Computed values

| compound | symmetry | case | method | remark | calculated bandgap [eV] | experiment |
|---|---|---|---|---|---|---|
| anatase-type SnO2 | I41/amd | -1.2% biaxial strain in the (001) plane | PBEsol | - | 1.57 | unstrained SnO2 (P42/mnm): band gap 3.47 eV (298 K) |
| tetragonal TiZrPbSrO$_6$ | P4mm | - | GW (G0W0@PBE) | - | 3.45 | - |
| Sn2PtS2Se4 | - | sheet, +0.8% biaxial strain in its plane | HSE06@PBE | - | 1.77 | - |
| In2AlGaO6 | Cm | +1.6% biaxial strain in the (001) plane, other dimensions held | HSE06@PBE | - | 3.27 | - |
| tetragonal Ti$_2$LaKO$_6$ | P4/mmm | +2.4% biaxial strain parallel to (001) | HSE06 | - | 3.17 | - |
| monoclinic Ge$_5$Si$_3$ | Cm | - | GFN1-xTB (tight binding) | doubtful: the gap is so narrow that the bands may be crossed or inverted | 0.12 | - |
| phosgenite-type Pb$_2$CO$_3$Br$_2$ | - | - | HSE06@PBE | - | 3.74 | - |
| trigonal Ga$_3$InN$_4$ | P3m1 | +1% (0001) biaxial strain, out-of-plane dimension fixed | GW (G0W0@PBE) | - | 1.16 | In0.25Ga0.75N (alloy, wurtzite, P63mc): band gap 2.71 eV (film, spectroscopic ellipsometry) |
| rhombohedral Zr$_5$C$_2$N$_3$ | R$\bar{3}$m | -2.25% (0001) biaxial strain, out-of-plane dimension fixed | PBE | - | 0.00 | - |
| In6WO12 | R-3 | - | HSE06@PBE | - | 3.58 | - |
| tetragonal ZrHfSi$_2$O$_8$ | I$\bar{4}$ | - | HSE06 | - | 6.19 | - |
| trigonal WSTe | P3m1 | - | LDA (VWN) | - | 0.00 | - |
| rhombohedral WMg$_6$SO$_{12}$ | R$\bar{3}$ | - | r2SCAN | - | 3.41 | - |
| cinnabar-type HgSe | P3221 | +1.5% biaxial strain in the (0001) plane | GW (G0W0@PBE) | - | 1.20 | unstrained HgSe (F-43m): band gap 0.0 eV (zero-gap material) |
| monoclinic B$_6$N$_5$P | Cm | - | PBE | - | 1.36 | - |
| tetragonal TiNbSr$_2$O$_6$ | I4/m | - | optB88-vdW | - | 0.00 | - |
| rhombohedral SbScSe$_2$Te | R3m | at the lattice parameters of SbGaSe$_2$Te | optB88-vdW | - | 0.43 | - |
| cubic SnTiSr$_2$O$_6$ | Fm$\bar{3}$m | +2% biaxial strain parallel to (001) | HSE06 | - | 4.59 | - |
| tetragonal ZrHfSr$_2$O$_6$ | P4mm | - | HSE06@PBE | - | 5.38 | - |
| cubic Si$_3$N$_4$ | Fd$\bar{3}$m | at the lattice parameters of Ge$_3$N$_4$ | HSE06@PBE | - | 4.01 | unstrained Si3N4 (c (cubic), Fd-3m): band gap 4.8 eV |
| tetragonal Hf$_2$PbSrO$_6$ | P4/mmm | - | HSE06 | - | 4.53 | - |
| Ta4WC5 | R-3m | - | SCAN | - | 0.00 | - |
| InAlO3 | I4/mcm | on the lattice of LaAlO3 | LAK | - | 0.95 | - |
| M'-type TaYO$_4$ | - | under 7.5 GPa | RPBE | - | 4.07 | TaYO4 (P2/c): optical gap 5.1 eV (at an unstated temperature, from absorption and luminescence, on a powder) |